First-principles data

At the HSE06 hybrid DFT level, Zn replacing Ga (Zn(Ga)) in In6Ga2PtO8 in Fm-3m (substituted fraction x = 1/4) shows a calculated widest gap near the Fermi level of 1.345 eV, a calculated gap between filled and empty levels of 0.000 eV, a net spin moment of the cell of 1 μB and a largest spin moment on one atom of 0.042 μB.
At the r2SCANh level, As replacing N (As(N)) (next to 3 Ga and 1 Mg) in MgGa2SnN4 in Pm (substituted fraction x = 1/16) shows a calculated widest gap near the Fermi level of 1.595 eV and a calculated gap between filled and empty levels of 1.595 eV.
According to r2SCAN meta-GGA, Ag replacing Ti (Ag(Ti)) in layered perovskite strontium orthotitanate (substituted fraction x = 1/5) has a calculated widest gap near the Fermi level of 1.577 eV and a calculated gap between filled and empty levels of 0.648 eV. Measurements on undoped Sr2TiO4 (I4/mmm) find a band gap of 3.25 eV (powder, photoelectrochemical photocurrent spectrum).
According to DD-RSH-CAM, a neutral O vacancy (3-fold site) in UCdO4 in Cmmm (24-atom cell) (remark: doubtful) has a calculated widest gap near the Fermi level of 3.296 eV.
At the r2SCAN+rVV10 level, Au substituting for Ga in chalcopyrite CuGaS2 in I-42d (1 in 8) (remark: doubtful: the moment doesn't fit the electron count, so bands are partly filled on this k-mesh) shows a calculated widest gap near the Fermi level of 1.028 eV and a calculated gap between filled and empty levels of 0.000 eV. Measurements on undoped CuGaS2 (chalcopyrite, I-42d) find a band gap of 2.43 eV.
At the HSE06 hybrid DFT level, O replacing F (O(F)) (10-fold site) in beta1-K2ThF6 (doped with 8.33% oxygen) shows a calculated widest gap near the Fermi level of 3.894 eV, a calculated gap between filled and empty levels of 3.894 eV, a net spin moment of the cell of 1 μB and a largest spin moment on one atom of 0.917 μB.
At the HSE06+D3(BJ) level, Pb replacing Bi (Pb(Bi)) (6-fold site) in BiSbTe3 in Pmn2_1 (substituted fraction x = 1/8) shows a calculated widest gap near the Fermi level of 0.725 eV and a calculated gap between filled and empty levels of 0.000 eV.
At the HSE06 hybrid DFT level, Sb replacing Te (Sb(Te)) (next to 1 Hg and 3 Zn) in ordered Hg0.25Zn0.75Se0.25Te0.75 in P3m1 (substituted fraction x = 1/12) shows a calculated widest gap near the Fermi level of 0.641 eV and a calculated gap between filled and empty levels of 0.000 eV.
According to HSE06 hybrid DFT, Pb substituting for Ag in Ag2SiTe3 in Cm (1 in 12) has a calculated widest gap near the Fermi level of 0.680 eV and a calculated gap between filled and empty levels of 0.000 eV.
At the HSE06 hybrid DFT level, TlCuBiCl6 in C2 (remark: doubtful) shows a calculated widest gap near the Fermi level of 2.156 eV.
At the HSE06 hybrid DFT level, P replacing O (P(O)) (3-fold site) in Bi12SnO20 in I23 (substituted fraction x = 1/20) (remark: doubtful) shows a calculated widest gap near the Fermi level of 1.362 eV. Measurements on undoped Bi12SnO20 (I23) find a band gap of 2.86 eV (powder, 295 K, diffuse reflectance).
According to GAM, Sn replacing Si (Sn(Si)) in copper metasilicate in Pmma (doped with 12.5% tin) (remark: not the ground state; doubtful) has a calculated widest gap near the Fermi level of 0.864 eV. Experiment gives undoped CuSiO3 (dehydrated dioptase, R-3) a band gap of 3.52 eV (powder, 300 K, UV-VIS reflectance).
At the GGA-PBEsol level, In replacing Al (In(Al)) in GaAl2P2Sb in I-4m2 (substituted fraction x = 1/10) shows a calculated widest gap near the Fermi level of 0.901 eV and a calculated gap between filled and empty levels of 0.901 eV.
According to r2SCAN meta-GGA, Al replacing Ge (Al(Ge)) in NaGaGeS4 in I-4 (substituted fraction x = 1/4) has a calculated widest gap near the Fermi level of 3.244 eV and a calculated gap between filled and empty levels of 0.000 eV.
At the HSE06 hybrid DFT level, a neutral Br-on-Au antisite defect (Br(Au)) in Cs4AuBr3 in Cmmm (periodic cell with 32 atoms) shows a calculated widest gap near the Fermi level of 4.064 eV and a calculated gap between filled and empty levels of 4.064 eV.
At the HSE06 hybrid DFT level, a neutral missing O atom (v(O)) (site 1 of 3) in BaSrSiO4 in P2_1/m (periodic cell with 28 atoms) shows a calculated widest gap near the Fermi level of 3.833 eV and a calculated gap between filled and empty levels of 3.833 eV.
According to HSE06 hybrid DFT, C replacing N (C(N)) (site 1 of 7) in Ga2Al5N7 in R3m (doped with 4.76% carbon) (remark: doubtful) has a calculated widest gap near the Fermi level of 2.535 eV, a net spin moment of the cell of 1 μB and a largest spin moment on one atom of 0.325 μB.
At the HSE06 hybrid DFT level, Sb substituting for Te in Y2Se2Te in Immm (1 in 7) shows a calculated widest gap near the Fermi level of 1.253 eV, a calculated gap between filled and empty levels of 1.253 eV, a net spin moment of the cell of 1 μB and a largest spin moment on one atom of 0.502 μB.
According to LDA+U, Se replacing F (Se(F)) in SrCuSF in P4/nmm (substituted fraction x = 1/8) has a calculated widest gap near the Fermi level of 1.761 eV and a calculated gap between filled and empty levels of 0.000 eV. In the lab, undoped SrCuSF (P4/nmm) shows a band gap of 3.1 eV.
At the HSE06 hybrid DFT level, Pb replacing Li (Pb(Li)) in Li2TlAsS4 in I-42m (substituted fraction x = 1/8) shows a calculated widest gap near the Fermi level of 1.979 eV and a calculated gap between filled and empty levels of 0.000 eV.
According to HLE16, AgNb3O8 in Cm has a calculated widest gap near the Fermi level of 2.210 eV and a calculated gap between filled and empty levels of 2.210 eV.
At the RS-DDH level, Te replacing S (Te(S)) (site 5 of 9) in Nb2S9 in P-1 (doped with 2.78% tellurium) shows a calculated widest gap near the Fermi level of 1.881 eV and a calculated gap between filled and empty levels of 1.881 eV.
According to rMS-RPBEl, a neutral Cl vacancy in Cs2LiTlCl6 in Fm-3m (30-atom cell) has a calculated widest gap near the Fermi level of 2.406 eV and a calculated gap between filled and empty levels of 0.095 eV.
At the HSE06 hybrid DFT level, a neutral missing Zr atom (v(Zr)) (site 2 of 2) in Pb3Zr2TiO9 in P3m1 (periodic cell with 30 atoms) (remark: doubtful: the moment doesn't fit the electron count, so bands are partly filled on this k-mesh) shows a calculated widest gap near the Fermi level of 1.354 eV, a calculated gap between filled and empty levels of 0.000 eV, a net spin moment of the cell of 3.5 μB and a largest spin moment on one atom of 0.893 μB.